- tetragonal spinel LiZnNbO4 in P4322: PBE mass per unit volume 4.759 g cm⁻³, nearest-neighbor distance averaged over all atoms 1.934 Å, a-axis length 6.094 Å, unit-cell edge length c 8.616 Å, mean distance between the zinc site and the 6 closest atoms 2.131 Å; vs measured: a = 6.082, c = 8.382 Å (293 K, diffraction)